DFT results

According to r²SCAN+rVV10, delafossite CuLaO2 (space group R-3m, No. 166) has a lattice constant a of 3.839 Å and a lattice constant c of 16.845 Å. As measured, CuLaO2 (R-3m) has a = 3.833, c = 17.092 Å (delafossite).
According to BEEF-vdW, lorándite AsS2Tl has a lattice constant a of 6.430 Å, a lattice constant b of 11.822 Å, a lattice constant c of 13.392 Å and a cell angle β of 105.63 degrees.
According to DFT (r2SCAN), Cs2AgF4 (space group Cmce) has a lattice constant a of 14.311 Å, a lattice constant b of 6.449 Å and a lattice constant c of 6.448 Å.
According to optB86b-vdW, chromium(II) orthosilicate (Cr2SiO4) (space group Fddd, No. 70) has a lattice constant a of 5.728 Å, a lattice constant b of 9.569 Å and a lattice constant c of 11.046 Å. As measured, Cr2SiO4 (Fddd) has a = 5.701, b = 9.585, c = 11.165 Å (diffraction, on the paper's own axes).
At the optB86b-vdW level, potassium ferrite (KFeO2) (space group Pbca, No. 61) shows a lattice constant a of 5.524 Å, a lattice constant b of 11.107 Å and a lattice constant c of 15.897 Å. When it is measured, a = 5.577, b = 11.227, c = 15.89 Å (diffraction, on the paper's own axes).
According to LAK, Zn4Si2O7(OH)2·H2O (space group Imm2, No. 44) has a lattice constant a of 8.429 Å, a lattice constant b of 10.797 Å and a lattice constant c of 5.134 Å. Measurements on it find a = 8.367, b = 10.73, c = 5.115 Å (diffraction, on the paper's own axes).
According to DFT (r2SCAN), bismuth manganite (BiMnO3) (space group C2/c, No. 15) has a lattice constant a of 9.590 Å, a lattice constant b of 5.534 Å, a lattice constant c of 9.670 Å and a cell angle β of 108.15 degrees. As measured, it has a = 9.541, b = 5.613, c = 9.863 Å (polycrystal, 300 K, neutron powder diffraction, on the paper's own axes).
At the DFT (PBEsol) level, D019 yttrium trialuminide shows a lattice constant a of 6.205 Å and a lattice constant c of 4.599 Å. In experiments on it, a = 6.276, c = 4.582 Å (Ni3Sn type, single crystal, X-ray diffraction).
At the vdW-DF3-opt2 level, 2MC-IO7Sb5 shows a lattice constant a of 6.793 Å, a lattice constant b of 12.599 Å, a lattice constant c of 13.455 Å and a cell angle β of 121.31 degrees.
According to r²SCAN+D4, Fe2O4Yb (space group R-3m, No. 166) has a lattice constant a of 3.430 Å and a lattice constant c of 24.915 Å. Experimentally, it has a = 3.455, c = 25.054 Å (X-ray diffraction).
At the vdW-DF2 level, zinc-blende gallium(III) arsenide shows a lattice constant a of 5.928 Å. As measured, it has a = 5.653 Å (zincblende, table headed low temperature).
At the r²SCAN+D4 level, tetragonal Ge3Nb5 shows a lattice constant a of 10.171 Å and a lattice constant c of 5.126 Å. Measurements on Ge3Nb5 (I4/mcm) find a = 10.165, c = 5.135 Å (tetragonal, X-ray diffraction).
At the revPBE+D3 level, B6Ba2H4O13 (space group P2_1, No. 4) shows a lattice constant a of 6.872 Å, a lattice constant b of 8.756 Å, a lattice constant c of 8.497 Å and a cell angle β of 100.80 degrees.
According to vdW-DF3-opt2, helvine (Be3Mn4O12SSi3) has a lattice constant a of 8.252 Å. Measurements on Be3Mn4O12SSi3 (P-43n) find a = 8.294 Å (helvine).
According to rVV10, platinum diselenide (PtSe2) (space group P-3m1, No. 164) has a lattice constant a of 3.833 Å and a lattice constant c of 5.168 Å. In the lab, it shows a = 3.724, c = 5.062 Å (trigonal, C6).
According to DFT (LDA), HfMo2 (space group Fd-3m) has a lattice constant a of 7.442 Å. When it is measured, a = 7.562 Å (MgCu2 type).
According to LAK, CdCl2-type cobalt(II) chloride has a lattice constant a of 3.615 Å and a lattice constant c of 17.225 Å. When it is measured, a = 3.544 Å (CdCl2 type).
At the optB88-vdW level, C14 Mn2Sc (space group P6_3/mmc, No. 194) shows a lattice constant a of 4.850 Å and a lattice constant c of 8.122 Å. As measured, Mn2Sc (P63/mmc) has a = 5.033, c = 8.278 Å (MgZn2 type (C14)).
At the vdW-DF-cx level, mullite-type Bi2Ga4O9 shows a lattice constant a of 7.912 Å, a lattice constant b of 8.354 Å and a lattice constant c of 5.935 Å. As measured, it has a = 7.848, b = 8.23, c = 5.875 Å (293 K, diffraction, on the paper's own axes).
According to DFT (r2SCAN), B2 GaRu has a lattice constant a of 3.002 Å. As measured, GaRu (Pm-3m) has a = 3.01 Å (CsCl type).
At the DFT (r2SCAN) level, potassium tetrasilicate (K2Si4O9) (space group P6_3/m, No. 176) shows a lattice constant a of 6.615 Å and a lattice constant c of 9.532 Å. Experimentally, it has a = 6.612, c = 9.51 Å (high-pressure phase K2SiSi3O9).
At the vdW-DF2 level, cotunnite-type tin(II) chloride shows a lattice constant a of 8.103 Å, a lattice constant b of 4.526 Å and a lattice constant c of 9.586 Å. Measurements on SnCl2 (Pnma) find a = 7.793, b = 4.43, c = 9.207 Å (diffraction, on the paper's own axes).
At the MS2 level, chalcopyrite ZGP shows a lattice constant a of 5.433 Å and a lattice constant c of 10.696 Å. When it is measured, a = 5.465, c = 10.771 Å (chalcopyrite).
At the B3LYP level, BiO8Se2V (space group P2_1/c, No. 14) (remark: it relaxed far from the starting structure) shows a lattice constant a of 7.401 Å, a lattice constant b of 7.226 Å, a lattice constant c of 29.232 Å and a cell angle β of 86.75 degrees.
According to DFT (r2SCAN), chernovite-(Y) (yttrium arsenate) has a lattice constant a of 7.067 Å and a lattice constant c of 6.297 Å. Experimentally, it has a = 7.044, c = 6.248 Å (zircon).
At the HSEsol level, α-strontium metatantalate shows a lattice constant a of 10.971 Å, a lattice constant b of 7.580 Å and a lattice constant c of 5.572 Å. Experimentally, it has a = 11.013, b = 7.632, c = 5.621 Å (diffraction, on the paper's own axes).
At the B3LYP level, rock-salt LaP (space group Fm-3m) shows a lattice constant a of 6.133 Å. Experiment gives it a = 6.01 Å (rock-salt).
According to rVV10, AuLa (space group Pnma, No. 62) has a lattice constant a of 7.646 Å, a lattice constant b of 4.952 Å and a lattice constant c of 6.028 Å. As measured, it has a = 7.605 Å (single crystal, 295 K, single-crystal X-ray diffraction, on the paper's own axes).
According to revPBE+D3, spinel FeO4V2 (remark: D3 may have made this false) has a lattice constant a of 8.343 Å. As measured, it has a = 8.445 Å (powder XRD).
According to revTPSS, gray arsenic has a lattice constant a of 3.775 Å and a lattice constant c of 10.420 Å. Experiment gives As (R-3m) a = 3.76, c = 10.548 Å (α (metallic, rhombohedral), 299 K).
At the BLYP level, terbium tetraboride (TbB4) (space group P4/mbm, No. 127) shows a lattice constant a of 7.165 Å and a lattice constant c of 4.076 Å. As measured, it has a = 7.119, c = 4.029 Å (tetragonal).
At the r²SCAN0 level, gadolinium cuprate (Gd2CuO4) (space group I4/mmm, No. 139) shows a lattice constant a of 3.874 Å and a lattice constant c of 11.808 Å. In experiments on it, a = 3.89, c = 11.85 Å (tetragonal).